crystal, space group, system, theory, remark, result, observed
In6P3AsSb2, "P3m1, #156", -, SG4, without LO-TO splitting, highest zone-center phonon frequency 309 cm⁻¹, -
Cu3Pt, "Pm-3m, #221", +2.4% biaxial strain in the (001) plane, AM05, -, "density of states within about 0.2 eV of the Fermi level 0.426 states/eV per atom; mean Fermi velocity 6.147 10⁵ m/s; energy relative to the unstrained cell 4.951 meV/atom; mean in-plane stress, positive in tension 2.564 GPa", -
Al3Zr, "R-3m, #166", -, PET-OMAD-S (machine-learned potential), -, shear modulus (Hill average) 58.39 GPa; Young's modulus (Hill average) 145.5 GPa; elastic constant C11 180.5 GPa; elastic constant C12 57.24 GPa; elastic constant C13 48.83 GPa; elastic constant C33 188.1 GPa, "Al3Zr (I4/mmm): Young's modulus = 200 GPa (295 K, Berkovich nanoindentation)"
InBa3O, "Pm-3m, #221", -, LAK, -, density of states within about 0.2 eV of the Fermi level 0.984 states/eV per atom, -
Ba2Ca4HfO8, I4/mmm, -, AM05, doubtful: the cell and its end members may not have kept one structure, energy of mixing from Ba6HfO8 and Ca6HfO8 in the Fm-3m structure 130.1 meV/atom, -
Si4GeSn3, "P2, #3", +1.2% uniaxial strain along [001], r2SCAN, -, "density of states within about 0.2 eV of the Fermi level 0.015 states/eV per atom; energy relative to the unstrained cell 0.975 meV/atom; uniaxial stress, positive in tension 1.026 GPa", -
ScHfB4, "P6/mmm, #191", -, PBEsol, without LO-TO splitting, highest zone-center phonon frequency 830 cm⁻¹, -
YFrSe2, "R-3m, #166", +0.8% uniaxial strain along [11-20], mBEEF, -, "energy relative to the unstrained cell 0.283 meV/atom; uniaxial stress, positive in tension 0.443 GPa", -
Zn5SSe4, "R3m, #160", -1.2% biaxial strain in the (11-20) plane, PBEsol, doubtful, mean electronic relative permittivity 7.136; long-wavelength refractive index (mean over directions) 2.671, -
Zn4SSe2Te, "Pmm2, #25", -, r2SCAN0, -, calculated smallest direct gap 3.067 eV, -
Au2LaGeSi, "I4mm, #107", -, HSE06, -, formation energy -0.68 eV per atom, -
AlZnTa2, "Amm2, #38", -, HSEsol, -, bulk modulus 176 GPa, -
RuTi2B2, "P4/mbm, #127", -, rMS-RPBEl, -, formation energy -0.91 eV per atom, -
InHg2CuSe4, "Cm, #8", -, r2SCAN, -, formation energy -0.39 eV per atom, -
Sr4Zr3PbO12, Im-3m, -, BEEF-vdW, -, formation energy -2.94 eV per atom, -
Zn2CuPd3, "P4/mmm, #123", -, PBEsol, -, "resistivity times mean free path, ρλ (along c) 15.22 10⁻¹⁶ Ω m²", -
ZnTe, "I4/m, #87", -, Stillinger-Weber (force field), -, volume 37.7 Å³ per atom, ZnTe (F-43m): volume = 28.22 Å³/atom (diffraction)
Al3In5P5As3, "P3m1, #156", -, LDA, doubtful: it includes the strain energy of another functional's geometry, formation energy -0.30 eV per atom, -
RbCO3, "R-3c, #167", -2.4% biaxial strain in the (11-20) plane, HSE06, "doubtful: the average over energy may be far from the value at the Fermi level itself, and can even change the other way", density of states within about 0.2 eV of the Fermi level 1.079 states/eV per atom, -
In3As2, "R-3m, #166", -, PBEsol, -, volume 23.8 Å³ per atom, -
ZnCd4STe4, "R3m, #160", "-1.5% biaxial strain in the (11-20) plane, other dimensions held", Stillinger-Weber (force field), -, "energy relative to the unstrained cell 4.952 meV/atom; mean in-plane stress, positive in tension -1.761 GPa", -
GaCaAsO, "P6_3mc, #186", -, HSE06, -, calculated smallest direct gap 2.518 eV; hole mass (harmonic mean over directions) 0.232 m_e, -
Cr2AlY6N3, "C2/m, #12", -, LDA, not the ground state; doubtful: it includes the strain energy of another functional's geometry, formation energy -0.66 eV per atom, -
RhPt3, Pm-3m, -, LDA, -, lowest optical phonon at the zone centre (negative if imaginary) 134.0 cm⁻¹, -
HfNiN2, "I4_1/amd, #141", -, HSE06, not the ground state; doubtful, calculated band gap 0.00 eV, -
InFrO2, "I-42d, #122", +1% uniaxial strain along [100], r2SCAN, -, static dielectric constant 12.8, -
W6Nb, "R-3m, #166", -, GFN1-xTB (tight binding), -, elastic constant C44 119.2 GPa; Poisson's ratio (Hill average) 0.298; longitudinal speed of sound in a polycrystal 5.345 km/s; transverse speed of sound in a polycrystal 2.867 km/s; elastic Debye temperature 372.7 K, -
Al2PtCo2La, "Cccm, #66", -, PBEsol, -, mean distance from Co to its 8 nearest neighbours 2.569 Å, -
Hf2Ge2SeS, "P4mm, #99", -, PBEsol, -, elastic constant C44 81.52 GPa; Poisson's ratio (Hill average) 0.238; longitudinal speed of sound in a polycrystal 4.999 km/s; transverse speed of sound in a polycrystal 2.933 km/s; elastic Debye temperature 372.2 K, -
ilmenite-type NbLiO3, "R-3, #148", +2% biaxial strain in the (11-20) plane, PBEsol+DMFT, -, calculated band gap 5.05 eV, unstrained NbLiO3 (R3c): band gap = 4.0 eV (approximate value)
WCaBa2O6, "C2/m, #12", -1% uniaxial strain along [001], r2SCAN, -, calculated band gap 3.35 eV, "unstrained WCaBa2O6 (I4/m): band gap = 3.6 eV (powder, diffuse reflectance)"
W2CaSrO8, "I-4, #82", -, AM05, -, mean electronic relative permittivity 3.673; long-wavelength refractive index (mean over directions) 1.917; birefringence (extraordinary less ordinary index) 0.013, -